Calculated properties

BeHg2ZnTe4 [R3m] by r2SCAN => electron band mass 0.06 m_0
CoPt5 [P4/mmm] by PBEsol => density of electronic states g(E) within roughly 0.2 eV on either side of the Fermi level 1.464 states/eV per atom, spin polarization around the Fermi energy -7.84 %, isotropic shear modulus μ (Hill approximation) 85.66 GPa, Young's modulus (Voigt–Reuss–Hill average) 232.8 GPa, elastic stiffness coefficient c11 454.5 GPa, elastic stiffness coefficient c12 165.1 GPa
Co2FeSi [P4/mmm] by r2SCAN => density of electronic states g(E) within roughly 0.4 eV on either side of the Fermi level 0.504 states/eV per atom, spin polarization around the Fermi energy -36.61 %, maximum spin magnetic moment on a single atom 3.058 μB [measured: Co2FeSi (L2_1 full Heusler, Fm-3m): ordered moment = 2.6 μB (for Fe, 300 K, XMCD at L2)]
SrRh2SiGe [Fmm2], ordered, space group Fmm2 by MACE-MPA-0 (machine-learned potential) => heat of formation -0.87 eV per atom
Li2PdS2 [Cmc2_1] by PBEsol => directional harmonic mean hole mass ⟨1/mh*⟩⁻¹ 0.878 m_0, isotropic shear modulus μ (Hill approximation) 14.83 GPa, Young's modulus (Voigt–Reuss–Hill average) 40.24 GPa, Poisson's ratio (Hill) 0.357
Ag2ZnSiSe2Te2 [C2], +2% [100] uniaxial strain by HSE06 => calculated minimum vertical band gap 1.201 eV
CoPtCu6 [P-6m2] by HISS => magnetic moment per atom 0.24 μB/atom
CoNiAl3 [Imm2], +1% biaxial strain in the (100) plane by LDA => density of electronic states g(E) within roughly 0.2 eV on either side of the Fermi level 0.643 states/eV per atom
Ta3B2 [P4/mbm], ε_biax = -4.5% in the (110) plane by HSE06 => density of electronic states g(E) within roughly 0.2 eV on either side of the Fermi level 0.200 states/eV per atom
CrPt6Au [P4/mmm], ferromagnetic (001) planes stacked antiferromagnetically by r2SCAN => density of electronic states g(E) within roughly 0.4 eV on either side of the Fermi level 1.009 states/eV per atom, maximum spin magnetic moment on a single atom 3.043 μB
Zr3GaN [Cmcm] by PET-OMAD-S (machine-learned potential) => average volume per atom 16.7 Å³/atom
As3SeS2Cl3 [P1], ordering with P1 symmetry, 33% of pairs unlike by HSE06+D3(BJ) (remark: doubtful: it includes the strain energy of another functional's geometry) => heat of formation -0.30 eV per atom
Hg4P6N12O [I-43m] by LDA => frequency of the lowest Γ-point optical mode (negative values denote imaginary frequencies) 58.29 cm^-1
Cd5HgSSe5 [P3m1] by HSE06 => calculated minimum vertical band gap 1.198 eV, median optical transition energy 5.559 eV
B2 WMo, ε_biax = +2% in the (001) plane by SevenNet-0 (machine-learned potential) => average volume per atom 16.3 Å³/atom
CsLaOTe [R3m] by PBEsol (remark: doubtful) => low-frequency dielectric constant 21.5